Computed values

formula & symmetry & system & method & energy of formation [eV per atom] & measured \\
\hline
monoclinic Al₅CuTe₈ & Pm & spin-restricted & r2SCAN+rVV10 & -0.48 & - \\
trigonal AlGeO₄Rb & P31c & - & r2SCAN meta-GGA & -2.46 & - \\
LiCaN & Pnma & - & r2SCAN meta-GGA & -0.78 & formation enthalpy -217 kJ/mol (powder, high-temperature oxide melt drop solution calorimetry) \\
Ba2BiInSeS4 & Cmc21 & - & r2SCAN+rVV10 & -1.51 & - \\
monoclinic C₉GdHf₁₆N₃₆V & Cm & - & r2SCAN meta-GGA & -1.25 & - \\
tetragonal O₂Sc₂Sn & I4/mmm & - & r2SCAN+rVV10 & -2.73 & - \\
CsAuSiS3 & C2/m & - & r2SCAN+rVV10 & -0.93 & - \\
La2Au & Pnma & - & DFT (PBEsol) & -0.54 & - \\
TlGe3TaO9 & P-6c2 & - & r2SCAN meta-GGA & -2.05 & - \\
orthorhombic Ag₂O₃ & Fdd2 & spin-restricted & HSE06 hybrid DFT & 0.28 & Ag2O3 (Fdd2): formation enthalpy 33.9 kJ/mol (298 K) \\
rhombohedral Ge₃Sr & R-3m & - & r2SCAN+rVV10 & -0.41 & - \\
monoclinic CCaLa₈Ru₂₇Si₁₇ & Cm & - & r2SCAN meta-GGA & -0.62 & - \\
monoclinic Ge₂KLaS₆Se₂Sr₂ & P2₁/m & - & DFT (PBEsol) & -1.34 & - \\
triclinic La₃O₂₄ThW₆ & P1 & - & HSEsol & -2.72 & - \\
rhombohedral NaNbO₂ & R-3m & - & DFT (PBEsol) & -2.12 & - \\
orthorhombic F₃Sb & Ama2 & - & optB86b-vdW & -2.40 & formation enthalpy -216.6 kcal/mol (298 K) \\